monoclinic Cs2RbTiCl6 in No. 12 was studied in HSE, where its calculated smallest valence-to-conduction band separation at the same k-point equals 2.73 eV.
KGdSe2 in R-3m was studied in HSE, where its calculated smallest valence-to-conduction band separation at the same k-point equals 2.76 eV.
TlPt3O4 in Fm-3m was studied in HSE, where its calculated smallest valence-to-conduction band separation at the same k-point equals 2.39 eV, its calculated band gap in the presence of spin-orbit coupling equals 1.40 eV and its calculated min. direct gap (incl. SOC) equals 1.40 eV.
SrNiPdO4 in Imma was studied in HSE, where its calculated smallest valence-to-conduction band separation at the same k-point equals 2.07 eV.
Within HSE, monoclinic K4(H6TeO6)(P4O12)·2H2O in No. 15 is found to have a calculated smallest valence-to-conduction band separation at the same k-point of 6.00 eV, a calculated band gap in the presence of spin-orbit coupling of 5.95 eV and a calculated min. direct gap (incl. SOC) of 6.01 eV.
spinel Co3S4 was studied in HSE, where its calculated smallest valence-to-conduction band separation at the same k-point equals 2.10 eV.
Within HSE, orthorhombic ordered Rb0.8K0.2H in No. 71 is found to have a calculated smallest valence-to-conduction band separation at the same k-point of 3.97 eV and a calculated band gap in the presence of spin-orbit coupling of 3.97 eV.
monoclinic Bi2MgRuO6 in No. 14 was studied in r²SCAN, where its calculated smallest valence-to-conduction band separation at the same k-point equals 0.85 eV and its calculated band gap in the presence of spin-orbit coupling equals 0.81 eV.
Within r2SCAN+rVV10, triclinic NH4B6PO10(OH)4·H2O in No. 2 is found to have a calculated smallest valence-to-conduction band separation at the same k-point of 6.48 eV.
Within HSE, PmPaSe4 in C2/m (remark: 4f levels left out) is found to have a calculated smallest valence-to-conduction band separation at the same k-point of 1.93 eV, a calculated band gap in the presence of spin-orbit coupling of 1.58 eV and a calculated min. direct gap (incl. SOC) of 1.74 eV.
Within HSE, triclinic CuTi3Sn2(PO4)6 in No. 1 is found to have a calculated smallest valence-to-conduction band separation at the same k-point of 3.64 eV and a calculated band gap in the presence of spin-orbit coupling of 3.63 eV.
Within r2SCAN+rVV10, K2BaNp2S7 in I4/mmm is found to have a calculated smallest valence-to-conduction band separation at the same k-point of 0.62 eV.
Within HSE, triclinic C6H20CuN10 in No. 2 is found to have a calculated smallest valence-to-conduction band separation at the same k-point of 3.78 eV.
Within HSE, monoclinic BaCaSiS4 in No. 11 is found to have a calculated smallest valence-to-conduction band separation at the same k-point of 3.83 eV and a calculated band gap in the presence of spin-orbit coupling of 3.62 eV.
monoclinic Ag2CmO4 in No. 15 was studied in HSE, where its calculated smallest valence-to-conduction band separation at the same k-point equals 1.44 eV and its calculated band gap in the presence of spin-orbit coupling equals 1.22 eV.
Within GW (G0W0 from r2SCAN), delafossite AgCrO2 in No. 166 is found to have a calculated smallest valence-to-conduction band separation at the same k-point of 2.76 eV, a calculated band gap in the presence of spin-orbit coupling of 2.47 eV, a quasiparticle weight at the valence band maximum of 0.70 and a QP weight at the CBM of 0.75. In the lab, it shows a smallest direct gap of 2.9 eV (powder, diffuse reflectance) and a band gap of 1.68 eV.
Mn3Cr2Ge3O12 in Ia-3d was studied in HSE, where its calculated smallest valence-to-conduction band separation at the same k-point equals 3.65 eV.
Within HSE, tetragonal Rb3SeF7 in No. 127 is found to have a calculated smallest valence-to-conduction band separation at the same k-point of 5.87 eV and a calculated band gap in the presence of spin-orbit coupling of 5.67 eV.
orthorhombic BaSrMgP2 in No. 36 was studied in HSE, where its calculated smallest valence-to-conduction band separation at the same k-point equals 1.83 eV and its calculated band gap in the presence of spin-orbit coupling equals 1.62 eV.
monoclinic Rb3Nd2TbTe6 in No. 12 was studied in HSE (remark: 4f levels left out), where its calculated smallest valence-to-conduction band separation at the same k-point equals 2.50 eV.
orthorhombic Rb2GeP2 in No. 72 was studied in HSE, where its calculated smallest valence-to-conduction band separation at the same k-point equals 2.25 eV and its calculated band gap in the presence of spin-orbit coupling equals 1.92 eV.
Within r2SCAN+U, LiAcPuO5 in C2/c is found to have a calculated smallest valence-to-conduction band separation at the same k-point of 1.46 eV and a calculated band gap in the presence of spin-orbit coupling of 1.12 eV.
Within HSE, orthorhombic CsErCdTe3 in No. 63 (remark: 4f levels left out) is found to have a calculated smallest valence-to-conduction band separation at the same k-point of 2.26 eV, a calculated band gap in the presence of spin-orbit coupling of 1.95 eV and a calculated min. direct gap (incl. SOC) of 2.01 eV.
KCaBiF6 in P-6 was studied in HSE, where its calculated smallest valence-to-conduction band separation at the same k-point equals 7.05 eV, its calculated band gap in the presence of spin-orbit coupling equals 5.70 eV and its calculated min. direct gap (incl. SOC) equals 5.83 eV.